First-principles data

| formula | space group | case | method | remark | result | measured |
|---|---|---|---|---|---|---|
| Lu2HfN3 | P-3m1 | on the lattice of Y2HfN3 | r²SCAN+SOC | - | electronic DOS in a window of about ±0.2 eV centered on the Fermi energy 0.171 states/eV per atom | - |
| SrCdZn2In | Imm2 | - | DFT-PBEsol | - | formation energy per atom -0.2 eV per atom | - |
| InAlSb2 | R3m | ε_[11-20] = -0.8%, uniaxial | PET-OMAD-S (machine-learned potential) | - | average volume per atom 32 Å3/atom | - |
| CaBi2S3O | Cm | - | SevenNet-0 (machine-learned potential) | - | average volume per atom 26 Å3/atom | - |
| In2GaP3 | P3m1 | (0001) in-plane biaxial strain of -2.25% | DFT (r2SCAN) | - | average volume per atom 23 Å3/atom | - |
| Sn2TiSe6 | C2/m | - | rVV10 | without LO-TO splitting | highest Γ-point phonon frequency 243 cm-1 | - |
| Na2Pt2P2SO7 | Cm | - | DFT-PBEsol | - | average volume per atom 16 Å3/atom | - |
| rock-salt HfC | Fm-3m | (111) in-plane biaxial strain of +1% | DFT-PBEsol | - | lowest ω_opt(Γ) (< 0 if imaginary) 431.3 cm-1 | - |
| L21 MnFe2Ga | Fm-3m | - | DFT (LDA) | not the ground state | lowest ω_opt(Γ) (< 0 if imaginary) 227.5 cm-1 | - |
| Sn3Ge8Pb | P3m1 | (11-20) in-plane biaxial strain of -2.25% | GFN1-xTB (tight binding) | - | average volume per atom 27 Å3/atom | - |
| CdZn3S4 | R3m | pressure: 1.5 GPa | hybrid DFT (HSE06) | - | computed bandgap 2.7 eV | Cd0.25Zn0.75S (alloy, P63mc): band gap 3.2 eV (film, optical absorption) |
| NaKS | F-43m | - | rSCAN | - | computed smallest valence-to-conduction band gap at the same k-point 2.787 eV | - |
| alpha-As2Se3 | - | ε_[001] = -1%, uniaxial | MACE-MPA-0+D3(BJ) (machine-learned potential) | doubtful: it relaxed to a cell whose proportions differ from the given one's by over 8%; without LO-TO splitting | highest Γ-point phonon frequency 254 cm-1 | - |
| Mg3Co2Ga | P4/mmm | - | DFT-PBEsol | - | net spin moment 0.1 μB/atom | - |
| AlMo7 | P4/mmm | - | DFT (r2SCAN) | without LO-TO splitting | highest Γ-point phonon frequency 325 cm-1 | - |
| RbKO2 | C2/c | - | DFT-PBEsol | - | formation energy per atom -1.1 eV per atom | - |
| Na2InGaH4 | Amm2 | - | PET-OMAD-S+D3(BJ) (machine-learned potential) | - | bulk modulus B 22 GPa | - |
| RhAsTe | P213 | - | PET-OMAD-S (machine-learned potential) | - | polycrystalline longitudinal sound velocity 4.931 km s⁻¹; transverse elastic wave velocity in the polycrystal 2.759 km s⁻¹; Debye temperature (elastic) 339.5 K | - |
| MgAg2SiS4 | I-42m | at 1 GPa | hybrid DFT (HSE06) | - | computed smallest valence-to-conduction band gap at the same k-point 2.813 eV | - |
| CaZr2Ir2 | I4/mmm | - | HISS | - | computed bandgap 0.0 eV | - |
| YPd4Ag | F-43m | - | WC | - | formation energy per atom -0.6 eV per atom | - |
| Ga2CS | I-42d | - | DFT-PBEsol | - | lowest ω_opt(Γ) (< 0 if imaginary) 112.2 cm-1; ε∞ (isotropic average) 7.992; isotropically averaged refractive index n(λ → ∞) 2.827; birefringence (ne − no) -0.104 | - |
| Mg2Zn2S3Se | P3m1 | - | DFT-PBEsol | without LO-TO splitting | highest Γ-point phonon frequency 382 cm-1 | - |
| Sr3SeTe2 | P-3m1 | - | DFT (r2SCAN) | - | density 4.670 g/cm^3; average nearest-neighbour interatomic distance 3.262 angstrom; a-axis lattice constant 4.638 angstrom; unit-cell edge length c 11.39 angstrom; mean bond length between the Sr site and its 6 nearest neighbours 3.284 angstrom | - |